Simulation summary

DFT (PBE) gives B₄Co₅Sc₂ in Pbam a net magnetic moment of 0.00 μB/atom. As measured, YTaO4 (phase not stated) has an optical gap of 5.1 eV (absorbance spectrum). HSE06@PBE gives yttrium tantalate (YTaO₄) in P4̄m2 a calculated band gap of 4.39 eV. DFT (r2SCAN) gives GeHfO₈Sn₂ in Cmm2 a hole mass (harmonic mean over directions) of 1.578 m_e. In experiments on unstrained Fe3Ga (Fm-3m), the ordered moment is 2.5 μB (for Fe). DFT (PBEsol) gives L12 Fe₃Ga in Pm3̄m (+1.5% biaxial strain in the (001) plane) a density of states within about 0.2 eV of the Fermi level of 0.506 states/eV per atom, a mean Fermi velocity of 2.686 10⁵ m/s, a spin polarisation near the Fermi level of -16.30 %, a largest spin moment on one atom of 2.339 μB, an energy relative to the unstrained cell of 1.104 meV/atom and a mean in-plane stress, positive in tension of 1.063 GPa.